PBEsol run on titanium dicarbide [P6/mmm] finished: volumetric mass density = 5.169 g/cm3, average nearest-neighbour interatomic distance = 1.835 Å, lattice constant a = 2.662 Å, unit-cell edge length c = 3.763 Å, average distance from the C site to its 3 nearest neighbors = 1.537 Å
PBEsol run on Cs3KI4 [Pm-3m] finished: average electron effective mass = 0.35 m₀
PBEsol run on 3R-copper(I) gallium oxide, pressurized to 5 GPa (remark: doubtful) finished: orientation-averaged phonon thermal conductivity at 300 K = 32.70 W/mK, c-axis κ_lat at 300 K = 44.96 W/mK, κl,avg (300 K, no isotope scattering) = 33.29 W/mK
PBE run on layered α-lithium aluminium oxide, pressurized to 4.5 GPa finished: V/N = 8.0 A^3/atom; vs experiment: LiAlO2 (P41212) at ambient pressure: volume = 10.43 Å³/atom (345 K, diffraction)
LDA run on rock-salt calcium monosulfide finished: ε∞ (isotropic average) = 5.396, isotropically averaged refractive index n(λ → ∞) = 2.323, Δn (ne − no) = 0.000
LDA run on Al2AsSb [P-4m2], -2.4% uniaxial strain along [001] finished: strain energy = 2.823 meV atom⁻¹, uniaxial stress (tension positive) = -1.442 GPa
r2SCAN run on hexagonal rhenium diboride, pressurized to 12 GPa finished: basal-plane resistivity due to electron-phonon scattering at 300 K = 11.08 uOhm cm, ρc (phonon-limited, 300 K) = 2.579 uOhm cm, EPC constant λ = 0.221, conduction-electron mean free path at 300 K = 19.72 nm
PBE run on calcium difluoride [Fm-3m], -3% equibiaxial strain in (001), other strain components zero finished: reciprocal of the direction-averaged inverse hole effective mass = 1.892 m₀, strain energy = 16.18 meV atom⁻¹, half-trace of the in-plane stress tensor (compression negative) = -6.562 GPa
PBEsol run on rock-salt RbF [Fm-3m], at 2 GPa finished: V/N = 20.8 A^3/atom; vs experiment: RbF (Fm-3m) at ambient pressure: volume = 22.43 Å³/atom (diffraction)
PBEsol run on chalcopyrite NaPN2 [I-42d], +4.5% equibiaxial strain in (001), other strain components zero finished: average nearest-neighbour interatomic distance = 1.893 Å, distance from phosphorus to the closest atom in its first coordination shell = 1.672 Å, maximum first-shell P–neighbour separation r_max = 1.672 Å
PET-OMAD-S (machine-learned potential) run on L21 ZrNi2Al finished: longitudinal sound speed in the polycrystalline material = 5.336 km/s, polycrystalline transverse sound velocity = 2.289 km/s, elastic Debye temperature θD = 320.5 K; vs experiment: Debye temperature = 276 K (Heusler)
PBE0@PBE run on diamond cubic Si [Fd-3m] finished: calculated smallest direct gap = 3.912 eV; vs experiment: smallest direct gap = 3.4 eV (298 K, at Γ)